Calculated properties

[PBEsol] Sc2ZnAl [P4/mmm]: lowest optical phonon at the zone centre (negative if imaginary) = 152.4 cm⁻¹
[optB88-vdW] rhombohedral HgMg4S2Se3 [R3m, no. 160]: computed smallest direct gap = 0.792 eV
[r2SCAN+D3(BJ)-ATM] trigonal Se3TeVW [P3m1, no. 156]: formation energy = -0.60 eV per atom
[HSE06+D3(BJ)] orthorhombic AsIZn [Cmcm, no. 63] (remark: without LO-TO splitting): highest zone-center phonon = 291 cm⁻¹
[LDA] tetragonal AgAu2Ga [I4/mmm, no. 139] (remark: doubtful: it includes the strain energy of another functional's geometry): formation energy = -0.10 eV per atom
[r2SCAN] tetragonal GeO4Zr [I4_1/a, no. 88], +1.6% biaxial strain in the (100) plane: volume = 10.7 Å³ per atom; vs expt.: unstrained GeO4Zr (I41/a): volume = 10.41 Å³/atom (diffraction)
[PBEsol] In3Al5P6As2 [R3m] (remark: doubtful): mean lattice thermal conductivity at 300 K = 18.94 W/(m K), lattice thermal conductivity along the c axis at 300 K = 9.190 W/(m K), mean lattice thermal conductivity at 300 K with a single isotope of each element = 18.97 W/(m K)
[r2SCAN] monoclinic HfNb2Ta2 [C2/m, no. 12], on the lattice of TiTa2Nb2: lowest optical phonon at the zone centre (negative if imaginary) = 65.53 cm⁻¹
[HSE06] ZrRu4Si3 [P4/mmm]: volume = 13.3 Å³ per atom
[HSE06] trigonal In7Sn2 [P-31m, no. 162], +1.6% biaxial strain in the (11-20) plane: lowest optical phonon at the zone centre (negative if imaginary) = 27.64 cm⁻¹
[HSE06+D3(BJ)] trigonal KSi [P3m1, no. 156] (remark: doubtful: it includes the strain energy of another functional's geometry): formation energy = 0.07 eV per atom
[PBEsol] orthorhombic MoNb2TaW2 [Cmmm, no. 65]: formation energy = -0.07 eV per atom
[r2SCAN+D3(BJ)-ATM] Sr3Ca5N4F4 [Cm]: electron effective mass = 0.41 electron masses
[r2SCAN] HfZr3Ta2N6 [C2]: formation energy = -1.62 eV per atom
[LDA] 1T-TiTe2 [P-3m1], +1.5% uniaxial strain along [1-100]: volume = 25.5 Å³ per atom; vs expt.: unstrained TiTe2 (P-3m1): volume = 26.76 Å³/atom (diffraction)
[rev-vdW-DF2] trigonal S4Se4Sn3Ti [P3m1, no. 156]: computed smallest direct gap = 0.274 eV
[r2SCAN] trigonal BGaNP [P3m1, no. 156]: lattice constant a = 3.189 Å, lattice constant c = 5.360 Å, density = 4.415 g/cm³, mean distance to the nearest neighbour = 1.780 Å, shortest distance from N to its first shell of neighbours = 1.584 Å, longest distance from N to its first shell of neighbours = 1.584 Å
[PBEsol] orthorhombic Ag2HgPbS2Te2 [Fmm2, no. 42]: volume = 28.9 Å³ per atom
[PBE0+SOC] cubic IrNbSi [F-43m, no. 216], on the lattice of NbIrGe (remark: without LO-TO splitting): highest zone-center phonon = 279 cm⁻¹
[PET-OMAD-S (machine-learned potential)] tetragonal Cd3Mg2SeTe4 [I-4m2, no. 119], at 2 GPa: volume = 30.9 Å³ per atom
[r2SCAN] tetragonal AlNaTe2 [I-42d, no. 122]: lowest optical phonon at the zone centre (negative if imaginary) = 40.31 cm⁻¹
[PBEsol] tetragonal CoRu3Sn8 [P422, no. 89]: density of states within about 0.4 eV of the Fermi level = 0.669 states/eV per atom
[HSEsol+SOC] orthorhombic Cs2GeP2 [Ibam, no. 72], -2.4% biaxial strain in the (100) plane: computed smallest direct gap = 2.342 eV, energy relative to the unstrained cell = 7.292 meV/atom, mean in-plane stress, positive in tension = -1.499 GPa
[PBEsol] orthorhombic BiNaO6Ti2 [Pmm2, no. 25] (remark: doubtful: it relaxed to a cell whose proportions differ from the given one's by over 8%): lowest optical phonon at the zone centre (negative if imaginary) = 82.32 cm⁻¹, mean electronic relative permittivity = 5.801, long-wavelength refractive index (mean over directions) = 2.409; vs expt.: BiNaO6Ti2 (alloy, R3c): refractive index = 2.321 (film, transmission fringes)